Compound & Symmetry & Case & Functional & Remark & Result & expt. \\
\hline
Ge4Si & C2/m & - & PBEsol & - & calculated band gap 0.31 eV & Ge0.8Si0.2 (diamond, random alloy, Fd-3m): band gap = 0.85 eV (300 K) \\
NaCl-type thorium nitride & - & Br atom occupying a N lattice site (BrN), substitution level 1/16 & r2SCAN & doubtful & substitution energy 3.12 eV & - \\
CoTiO3 & R-3 & (0001) surface, 14.0 Å film & LDA+U & - & net magnetic moment 0.60 μB/atom & - \\
Al2GaAs3 & P3m1 & - & PBEsol & - & formation energy -0.39 eV/atom & - \\
HfZr2S6 & C2/m & nanosheet, 1-layer-thick film & PBE+D3(BJ) & - & ionization energy 6.38 eV & - \\
TiGeO4 (010) surface & Cmmm & d_slab = 6.5 Å & MACE-MPA-0 (machine-learned potential) & - & surface energy 0.58 J/m2 & - \\
Sb2Se2Te & R3m & sheet, 1 layer & PBE+D3(BJ) & - & mean distance to the nearest neighbour 2.904 Å; height between the outermost atoms 6.984 Å; lattice constant a 4.082 Å & - \\
Ge5Si3 & R3m & B atom occupying a Si lattice site (BSi) (site 1 of 3), substitution level 1/12 & PBEsol & - & calculated widest gap near the Fermi level 0.323 eV; calculated gap between filled and empty levels 0.000 eV & - \\
Ni2In3 & P-3m1 & - & PBE & - & formation energy -0.17 eV/atom & formation enthalpy = -103.6 kJ/mol (298.15 K, experimental value quoted from Schmid) \\
ScInAl2N4 & I-4 & Pb atom occupying an In lattice site (PbIn), (001)-oriented, in-plane biaxial strain of -1%, 1 of 4 sites doped & MACE-MPA-0+D3(BJ) (machine-learned potential) & - & substitution energy 1.93 eV & - \\
CoPtSi2 & Pmc2_1 & - & r2SCAN & - & density of states within about 0.4 eV of the Fermi level 0.206 states/eV per atom & - \\
KAg2PS4 & I-42m & Mg substituting for Ag, 25% Mg & PBEsol & - & lattice constant a 6.554 Å; lattice constant c 8.101 Å; mean distance from the doped site to its 4 nearest neighbours 2.479 Å; change in volume per atom -0.622 % & - \\
FeB-type titanium monosilicide (001) surface & Pnma & d_slab = 5.0 Å & PBE & - & surface energy 2.39 J/m2 & - \\
Pt2GeSi & Pmc2_1 & - & PET-MAD-S 1.6 (machine-learned potential) & - & volume 15.8 Å³/atom & - \\
MoWO4Cl4 & Pm & - & rev-vdW-DF2 & doubtful & hole mass (harmonic mean over directions) 1.808 m_e & - \\
Fe2CoNiAl4 & P4/mmm & - & WC & - & density of states within about 0.4 eV of the Fermi level 0.561 states/eV per atom & - \\
YB12 (yttrium dodecaboride) & Fm-3m & (001) facet, d_slab = 7.5 Å & r2SCAN & - & work function 5.30 eV & YB12 (Fm-3m): work function = 4.59 eV (298 K) \\
NbWSe4 & P-6m2 & neutral Nb vacancy (VNb), 24 atoms per supercell & PBE & - & density of states within about 0.4 eV of the Fermi level 0.279 states/eV per atom & - \\
CaCdS2O8 & Amm2 & - & vdW-DF2 & - & mean electron effective mass 0.52 m_e & - \\
GaBP2 (11-20) surface & P3m1 & d_slab = 7.0 Å & PBEsol & - & surface energy 0.62 J/m2 & - \\
Pt6CoNiGe4Si4 & Cm & - & r2SCAN & doubtful: it includes the strain energy of another functional's geometry & energy of mixing from Pt3NiGe2Si2 and Pt3CoGe2Si2 in the Pm structure -1.430 meV/atom & - \\
Cs3Sn2PbI9 & P-3m1 & - & BLYP+D3 & doubtful: the cell and its end members may not have kept one structure & energy of mixing from CsSnI3 and CsPbI3 in the Pm-3m structure 0.247 meV/atom & - \\
Na2CoRuO4 & C2/m & - & PBE & - & volume 10.8 Å³/atom & - \\
ReO3-type tungstia & - & N atom occupying an O lattice site (NO), substitution level 1/24 & PBEsol & - & lattice constant a 3.815 Å; mean distance from the doped site to its 2 nearest neighbours 1.920 Å; change in volume per atom 0.567 % & - \\